Calculated properties

HSE06 predicts that BAl5N5Sb [P3m1] (remark: doubtful: it includes the strain energy of another functional's geometry) has a formation energy from the elements of -0.95 eV per atom.

PBEsol gives rhombohedral CoIn₂TiO₆ [R3] (+2.25% biaxial strain parallel to (0001), zero out-of-plane strain) an average distance from each atom to its closest neighbor of 2.006 Å, a minimum distance from Ti to its nearest neighbors of 1.912 Å and a distance from Ti to its farthest first-shell neighbor of 2.120 Å.

PET-OMat-S (machine-learned potential) gives rhombohedral CoSc₂O [R-3m] ([0001] axis strained uniaxially by -2%) a cell volume per atom of 14.3 Å³ per atom.

LDA gives monoclinic zinc antimonate [C2/m] (constrained to the ZnV₂O₆ lattice) a hole eff. mass (directional harmonic avg.) of 1.143 m₀.

r²SCAN predicts that orthorhombic Fr₉SbP₂ [Immm] has a CBM effective mass of 0.11 m₀.

PBEsol gives Sc4InGaN2 [P-6m2] a lowest q = 0 optical phonon frequency ν_opt (minus sign if imaginary) of 71.58 cm-1.

rev-vdW-DF2 predicts that hexagonal KAs₄N₃O₆ [P6/mmm] has a formation energy from the elements of -1.01 eV per atom.

HSE06 gives BeAg2SnSe4 [I-42m] (-1% biaxial strain in the (001) plane) a calculated band gap of 0.76 eV.

r²SCAN predicts that Mg4GaIn5 [P4/mmm] has a D_calc of 5.465 g/cm^3, an average distance from each atom to its closest neighbor of 3.137 Å, a lattice parameter a of 3.222 Å, a unit-cell parameter c of 21.69 Å and a ⟨d⟩ from the In site to its 12 NNs of 3.171 Å.

PET-OMat-S (machine-learned potential) predicts that hexagonal SrLa₂Ni₃Ag₃ [P-62m] has a cell volume per atom of 22.7 Å³ per atom.

r²SCAN predicts that orthorhombic ZrPd₆Ga [Amm2] has a D_calc of 10.80 g/cm^3, an average distance from each atom to its closest neighbor of 2.742 Å, a lattice parameter a of 7.849 Å, a cell parameter along the b axis of 5.602 Å and a unit-cell parameter c of 16.78 Å.

PET-MAD-S 1.6 (machine-learned potential) predicts that orthorhombic Ca₃Cu₂O₅ [Immm] (under biaxial strain of -0.5% in the (010) plane) has a ΔE vs. the undeformed cell of 0.415 meV atom⁻¹ and a ⟨σ_∥⟩ (tension positive) of -1.143 GPa.

PET-OMat-S (machine-learned potential) predicts that tetragonal Cr₄TlGa [P4/nmm] (remark: doubtful: it relaxed to a cell whose proportions differ from the given one's by over 8%) has a cell volume per atom of 14.7 Å³ per atom.

HSE06 predicts that tetragonal RbGeTe₂ [I4/mcm] (constrained to the RbSnTe₂ lattice) has a calculated band gap of 0.00 eV.

LDA predicts that Mo3VS8 [P-6m2] has a magnetic moment of 0.00 μB per atom.

r²SCAN predicts that Ga5AlSb4As2 [Cm] has a formation energy from the elements of -0.29 eV per atom.

HISS predicts that Rb2TlTb3S6 [C2/m] (at 0.5 GPa) has a maximum spin magnetic moment on a single atom of 5.985 Bohr magnetons.

OFR2 gives Bi2RuFeO6 [P4/mmm] (at 20 GPa) a magnetic moment of 0.54 μB per atom.

vdW-DF2 gives rhombohedral platinum diselenide [R-3m] a Hill-averaged shear modulus G_H of 13.45 GPa, a VRH Young's modulus of 35.41 GPa, an elastic tensor component C11 of 109.3 GPa, an elastic tensor component C12 of 34.09 GPa and an elastic tensor component C13 of 12.17 GPa.

PET-OMat-S (machine-learned potential) gives Pt3Ir2Co5 [P3m1] a cell volume per atom of 13.4 Å³ per atom.

LAK gives monoclinic Hf₂PtS₂Se₄ [Cm] a CBM effective mass of 1.43 m₀.

rVV10 gives orthorhombic carbon disulfide [Pbcn] a cell volume per atom of 25.1 Å³ per atom.

PET-OMat-S+D3(BJ) (machine-learned potential) gives monoclinic thionyl chloride [P2₁/c] (at p = 1 GPa) a cell volume per atom of 21.7 Å³ per atom.

HSE06 gives cubic TaNi [Pm-3m] (remark: doubtful: a missing or small moment may come from starting with too little spin, or none) a formation energy from the elements of 0.02 eV per atom.

PET-OMAD-S (machine-learned potential) predicts that tetragonal Sc₃Cu₂Zn [P4/mmm] has a formation energy from the elements of -0.31 eV per atom.

PET-OMat-S (machine-learned potential) gives cubic Au₂Ge [Fm-3m] (constrained to the Au₂Si lattice) an incompressibility of 148 GPa.

PBEsol predicts that tetragonal Ni₂CuAl₄ [I4/mmm] has a near-Fermi-level density of states (DOS, window half-width ≈ 0.2 eV) of 0.366 states/eV per atom, an elastic tensor component C13 of 84.72 GPa and an elastic tensor component C44 of 61.21 GPa.

r²SCAN predicts that orthorhombic Sr₂Mn₄Si₃Ge [Amm2] (at p = 6 GPa) (remark: doubtful: the cells may be in different spin or electronic states, so their differences needn't come from the stated change) has a cell volume per atom of 17.1 Å³ per atom.

vdW-DF2 predicts that tetragonal YCu₂GeP [I4mm] (constrained to the YRu₂GeP lattice) has a calculated band gap of 0.00 eV.

rVV10 gives monoclinic C₁₀H₁₀Cl₄N₂Pt [C2/m] (at p = 6 GPa) a cell volume per atom of 9.8 Å³ per atom. Experimentally, C10H10Cl4N2Pt (C2/m) at ambient pressure has a volume of 11.74 Å³/atom (173 K, diffraction).

PET-OMAD-S (machine-learned potential) predicts that Ca3YPt4 [I4/mmm] has an incompressibility of 84 GPa.

PET-OMAD-S (machine-learned potential) predicts that thortveitite-type indium disilicate ([001] axis strained uniaxially by +0.8%) has a ΔE vs. the undeformed cell of 0.324 meV atom⁻¹ and an applied uniaxial stress (σ > 0 for tension) of 1.078 GPa.